Computed values

Within r2SCAN meta-GGA, BaO$_{6}$SbSrV [F-43m] (remark: doubtful) is found to have an electronic DOS in a window of about ±0.4 eV centered on the Fermi energy of 0.339 states/eV per atom and a spin polarisation near the Fermi level of 99.99 %.
The (010) surface of TaWMo [Fmm2] (9.2 Å film) was studied in DFT (PBE), where its workfunction equals 4.65 eV.
an AsGaInP(11-20) slab [R3m] (4.1-Å-thick slab) was studied in PW91, where its IP equals 5.29 eV.
Within DFT (PBEsol), a BCa$_{3}$N$_{3}$(110) slab [P4/mmm] (5.0-Å-thick slab) is found to have an IP of 2.91 eV.
Within optB88-vdW, an AuNaPb(110) slab [Fmmm] (9.8-Å-thick slab) is found to have an electronic DOS in a window of about ±0.2 eV centered on the Fermi energy of 0.301 states/eV per atom.
Within DFT (PBEsol), a N$_{2}$ScY(110) slab [P4/mmm] (21.3-Å-thick slab) is found to have a calculated band gap of 0.00 eV.
Within HSE06@PBE, a Ge$_{2}$SiSn(110) slab [I-42d] (8.2 Å film with H-terminated surfaces) is found to have a calculated band gap of 1.70 eV.
Within DFT-LDA, a L12 Fe$_{3}$Ga(111) slab (6.3-Å-thick slab) is found to have a γ$_{surf}$ of 2.27 J m⁻².
Within DFT-LDA, Sn2Ge3Si3 [Cm] is found to have a Hill shear modulus of 41.66 GPa, a VRH-averaged elastic modulus E of 103.8 GPa, a VRH Poisson's ratio of 0.246 and an empirical Vickers hardness estimate of 6.290 GPa.
BiSb$_{7}$Te$_{12}$ [R3m] was studied in DFT-LDA, where its calculated band gap equals 0.00 eV.
Within DFT (PBE), Zr2CN [P-3m1] is found to have an electronic DOS in a window of about ±0.4 eV centered on the Fermi energy of 0.231 states/eV per atom.
CN$_{3}$Ta$_{2}$V$_{2}$ [Fmm2] was studied in MACE-MPA-0 (machine-learned potential), where its v$_{t}$ (polycrystal) equals 3.307 km/s and its θ$_{D}$ from elastic constants equals 511.0 K.
A neutral O vacancy in IrO2 [P42/mnm] (24-atom cell) was studied in DFT (PBEsol), where its electronic DOS in a window of about ±0.4 eV centered on the Fermi energy equals 0.476 states/eV per atom.
Within MACE-MPA-0 (machine-learned potential), Al$_{2}$Mo$_{3}$Nb$_{3}$ [Pmm2] is found to have a Hill shear modulus of 76.73 GPa, a VRH-averaged elastic modulus E of 201.1 GPa and a VRH Poisson's ratio of 0.310.
A free-standing 2D crystal of rhombohedral Sb$_{2}$Te$_{3}$ (1L) was studied in r2SCAN meta-GGA, where its IP equals 5.08 eV.
Within PET-OMat-S+D3(BJ) (machine-learned potential), Cd3Hg3Be5ZnS12 [P31m] is found to have a heat of formation of -0.64 eV per atom.
2H-SSeW was studied in DFT-LDA, where its calculated widest gap in the density of states around E$_{F}$ equals 0.744 eV and its calculated E$_{gap}$ (HOMO-LUMO) equals 0.744 eV. Measurements on SSeW (P3m1) find an optical gap of 1.84 eV (film, 1 layer, photoluminescence band centre).
HfMoC [P3m1] was studied in DFT (PBE), where its electronic DOS in a window of about ±0.4 eV centered on the Fermi energy equals 0.604 states/eV per atom.
The (001) surface of beta-MnO2 [P42/mnm] (7.2 Å film) was studied in DFT (PBE) (remark: not the ground state), where its electronic DOS in a window of about ±0.2 eV centered on the Fermi energy equals 0.520 states/eV per atom, its spin polarisation near the Fermi level equals 76.27 % and its max. atomic spin moment m$_{s}$ equals 2.463 Bohr magnetons.
Within PBE+D3(BJ), a neutral Zr vacancy (next to 6 Se) in Zr3S2Se4 [P-3m1] (36-atom cell) (remark: doubtful) is found to have a net spin magnetization integrated over the cell of 0.223 Bohr magnetons and a max. atomic spin moment m$_{s}$ of 0.027 Bohr magnetons.
A free-standing 2D crystal of 4H-CdI$_{2}$ (3L) was studied in DFT-LDA, where its hole effective mass (harmonic mean over directions) equals 0.579 m_0.
A free-standing 2D crystal of In$_{4}$S$_{2}$SeTe [Pm] (1L) was studied in r²SCAN+D3(BJ), where its heat of formation equals -0.57 eV per atom.
β-V2O5 [P21/m] was studied in PBE+D3(BJ), where its average volume per atom equals 11.6 Å³ per atom. In the lab, V2O5 (Pmmn) shows a volume of 12.65 Å³/atom (diffraction).
A sheet of 3R-MoS2 [R3m] (4 layers) was studied in HSE06@PBE (remark: doubtful: the step to a band edge, which was taken from another method's bands, may not hold here), where its calculated lowest direct band-gap energy E$_{dir}$ equals 2.193 eV.
NaN3 [C2/m] was studied in optB86b-vdW, where its calculated band gap equals 3.94 eV.
Within PET-OMat-S+D3(BJ) (machine-learned potential), SiSe2 [C2/c] is found to have an average volume per atom of 27.1 Å³ per atom. As measured, SiSe2 (Ibam) has a volume of 28.28 Å³/atom (diffraction).
Within DFT (PBE), a neutral Au vacancy defect in AuCuSn$_{2}$ [P-6m2] (32-atom supercell) is found to have an avg. 1NN radial relaxation around the defect (+ outward, − inward) of -0.117 Å and a maximum host-atom displacement of 0.139 Å.
Within DFT (PBEsol), the (100) surface of Pt2SnSi [Pmn21] (3.6 Å film) (remark: doubtful) is found to have an electronic DOS in a window of about ±0.2 eV centered on the Fermi energy of 0.621 states/eV per atom.
orthorhombic PdSi was studied in MACE-MPA-0 (machine-learned potential), where its average volume per atom equals 14.7 Å³ per atom. Experiment gives PdSi (Pnma) a volume of 14.51 Å³/atom (diffraction).
Within MACE-MPA-0 (machine-learned potential), Cd$_{3}$Mg$_{3}$S$_{5}$Se [P31m] is found to have a heat of formation of -1.02 eV per atom.
A free-standing 2D crystal of Cl$_{2}$HfP$_{2}$Zr [Pm] (2L) was studied in r²SCAN+rVV10 (remark: doubtful), where its EA equals 5.57 eV.
Pt [Fm-3m] was studied in DFT (PBEsol), where its Hill shear modulus equals 65.27 GPa, its VRH-averaged elastic modulus E equals 182.1 GPa, its elastic stiffness constant C$_{11}$ equals 358.8 GPa, its elastic stiffness constant C$_{12}$ equals 253.3 GPa and its elastic stiffness constant C$_{44}$ equals 75.25 GPa. Measurements on it find a shear modulus of 61 GPa (polycrystal, 291 K, pure, cast), a Young's modulus of 168 GPa (fcc), a C11 of 347 GPa (cubic, single crystal, 298 K), a C12 of 251 GPa (cubic, single crystal, 298 K) and a C44 of 76.5 GPa (fcc).